First-principles data

We ran LC-ωPBE on BaV$_2$O$_6$·H$_2$O (P2$_1$2$_1$2$_1$) (on the r2SCAN structure) and found that its computed direct band gap is 10.34 eV. We ran HISS on NaCl-type ytterbium(II) telluride (on the r2SCAN+rVV10 structure) and found that its computed direct band gap is 1.96 eV. When niobium(V) iodide (P$\bar{1}$) is calculated with HSEsol, the computed direct band gap is 1.50 eV. When antifluorite Rb2S (Fm-3m) is calculated with PBE0, the computed direct band gap is 3.98 eV. We ran G0W0 from HSE06 on ilmenite iron titanium trioxide (on the r2SCAN+U structure) and found that its computed direct band gap is 2.56 eV. When ZnB12O14(OH)10 (P2_1/c) is calculated with HSE06 hybrid DFT, the computed direct band gap is 7.89 eV. Measurements on Gd4GaSbS9 (Aea2) find a band gap of 2.41 eV (orthorhombic). When Gd$_4$GaSbS$_9$ (Aea2) is calculated with r2SCAN meta-GGA, the computed direct band gap is 2.54 eV. When MgIn2S4 (Imma) is calculated with HSEsol, the computed direct band gap is 2.04 eV. When dicesium tin hexaiodide (Fm$\bar{3}$m) is calculated with HSE06+D3, the computed direct band gap is 0.77 eV. As measured, GeI2 (P-3m1) has a band gap of 2.59 eV (optical measurement). We ran mBJ on CdI2-type germanium(II) iodide (P$\bar{3}$m1) (on the r2SCAN+rVV10 structure) and found that its computed direct band gap is 2.39 eV. Measurements on NiO (R-3m) find a band gap of 4.0 eV (powder, O K-edge x-ray emission and absorption). When cubic nickelous oxide is calculated with r2SCANh, the computed direct band gap is 4.39 eV. Experiment gives ThOS (P4/nmm) a band gap of 2.22 eV (single crystal, single-crystal optical absorption). When ThOS (P4/nmm) is calculated with vdW-DF2, the computed direct band gap is 1.49 eV.